intermetallic Pd8CuAu [#65] by DFT (PBEsol) -> bulk modulus 197 GPa
rhombohedral graphite (carbon) by GFN1-xTB (tight binding) (remark: without LO-TO splitting) -> highest zone-center phonon frequency 1501 cm-1; vs observed: C (diamond, Fd-3m): highest zone-centre phonon = 1332 cm⁻¹ (single crystal, Raman)
LaYSbC2 [I4mm] by DFT (r2SCAN) -> formation energy 0.20 eV/atom
intermetallic HfRh2Cu [#123] by DFT (PBEsol) -> phonon-limited resistivity at 300 K 22.4 μΩ cm
Cs2V2TeSSe4 [#1] by DFT (r2SCAN) -> calculated band gap 0.00 eV
In3Ga3SSe5 [#8] by HSE06+D3(BJ) -> calculated band gap 1.49 eV
Ag2CuIn [F-43m] by DFT (PBEsol) -> calculated band gap 0.00 eV
Ge5Si3 [#6], +1.2% biaxial strain in the (001) plane by DFT (r2SCAN) -> longest distance from Si to its first shell of neighbours 2.442 Å, strain normal to the (001) plane -0.451 %
Sr2MnMgO2Se2 [Cm] by WC -> net magnetic moment 0.00 μB/atom
YNiNS [#166] by HSE06+D3(BJ) -> calculated band gap 0.00 eV
iron palladium (FePd) [#141], +1% biaxial strain in the (001) plane, other dimensions held by LAK -> density of states within about 0.2 eV of the Fermi level 0.865 states/eV per atom, mean Fermi velocity 3.110 10⁵ m/s, spin polarisation near the Fermi level -74.10 %, largest spin moment on one atom 3.313 μB; vs observed: unstrained FePd (CuAu type, P4/mmm): ordered moment = 2.9 μB (for Fe, ordered state)
intermetallic Ca2YZn3 [#123] by DFT (PBEsol) -> elastic constant C33 67.00 GPa, elastic constant C44 37.56 GPa, Drude plasma energy (mean over directions) 4.478 eV, Drude plasma energy (in the basal plane) 4.663 eV, resistivity times mean free path, ρλ (mean over directions) 12.80 10⁻¹⁶ Ω m², resistivity times mean free path, ρλ (in the basal plane) 11.96 10⁻¹⁶ Ω m²
intermetallic MgTi2Zr [#99] by sX-LDA -> calculated band gap 0.00 eV
intermetallic LuRuIrGa2 [#119] by PET-OMat-S (machine-learned potential) -> lowest optical phonon at the zone centre (negative if imaginary) 45.66 cm⁻¹
In4AlAs4Sb [R3m] by DFT (r2SCAN) -> lowest optical phonon at the zone centre (negative if imaginary) 32.25 cm⁻¹
spinel MgV2O4 [Fd-3m], +2% biaxial strain in the (001) plane by r²SCAN+D3(BJ)-ATM (remark: not the ground state) -> volume 10.5 Å³/atom; vs observed: unstrained MgV2O4 (Fd-3m): volume = 10.66 Å³/atom (diffraction)
KCuH2 (potassium copper hydride) [#12], +2% uniaxial strain along [001] by DFT (PBEsol) -> volume 15.7 Å³/atom
Lu2CN2O2 [#194], on the lattice of Y2CN2O2 by HSE06+BSE (remark: doubtful) -> binding energy of the lowest direct exciton 0.720 eV, refractive index at 589 nm with excitons 1.988
Ti2Ru3P2 (titanium ruthenium phosphide) [#160] by DFT (r2SCAN) (remark: without LO-TO splitting) -> highest zone-center phonon frequency 329 cm-1
RbKNaSb (rubidium potassium sodium antimonide) [#186] by BLYP (remark: without LO-TO splitting) -> highest zone-center phonon frequency 127 cm-1
GeSi4 [#119] by DFT (r2SCAN) -> lattice constant a 3.878 Å, lattice constant c 27.41 Å, density 2.981 g/cm³, mean distance to the nearest neighbour 2.368 Å
intermetallic LuPt [#63], on the lattice of YPt by WC -> density of states within about 0.2 eV of the Fermi level 0.626 states/eV per atom, mean Fermi velocity 5.035 10⁵ m/s
intermetallic LaMg2Ag4 [#139], on the lattice of SrMg2Ag4 by DFT (PBEsol) -> resistivity from phonons at 300 K (in the basal plane) 20.22 μΩ cm, resistivity from phonons at 300 K (along c) 17.53 μΩ cm, electron-phonon coupling constant λ 0.420, electrons' mean free path at 300 K 7.408 nm
CaIn2P2 [R-3m] by r²SCANh -> calculated band gap 1.21 eV
SiGe5Sb8 [#9] by hybrid DFT (HSE06) -> formation energy 0.23 eV/atom
intermetallic Cu5Sn [#10] by DFT (r2SCAN) -> lattice constant a 3.904 Å, lattice constant b 3.895 Å, density 9.189 g/cm³, mean distance to the nearest neighbour 2.546 Å, mean distance from Sn to its 12 nearest neighbours 2.693 Å
Nb5Mo3 [P4/mmm] by DFT (PBEsol) (remark: without LO-TO splitting) -> highest zone-center phonon frequency 255 cm-1
VPd2 [Immm], -1.6% uniaxial strain along [001] by DFT (r2SCAN) -> lowest optical phonon at the zone centre (negative if imaginary) 136.7 cm⁻¹
BaMgHfSe4 (barium magnesium hafnium selenide) [#125] by DFT (PBEsol) (remark: without LO-TO splitting) -> highest zone-center phonon frequency 318 cm-1
CaBi2HfO6 (calcium bismuth hafnium oxide) [#146], -2.4% biaxial strain in the (0001) plane by MN15 -> calculated smallest direct gap 6.025 eV, energy relative to the unstrained cell 12.57 meV/atom, mean in-plane stress, positive in tension -5.814 GPa
In3AlSb4 (indium aluminum antimonide) [#121] by PET-OMat-S (machine-learned potential) (remark: without LO-TO splitting) -> highest zone-center phonon frequency 281 cm-1
intermetallic YSc3Zn4 [#123] by DFT (r2SCAN) -> phonon-limited resistivity at 300 K 34.1 μΩ cm